Simulation summary

Crystal & Space group & Theory & Cell volume per atom [Å³/atom] & experiment \\
\hline
Zr24GeO47 & P1 & r2SCAN & 11.9 & - \\
cubic Cd2TiO4 & Fd-3m & r2SCAN & 13.0 & - \\
rhombohedral AgBiTe2 (silver bismuth ditelluride) & R-3m & r2SCAN+rVV10 & 29.0 & AgBiTe2 (P-3m1): volume = 29.89 Å³/atom (diffraction) \\
9R-elemental silicon & - & r2SCAN & 20.2 & Si (Fd-3m): volume = 20.02 Å³/atom (diffraction) \\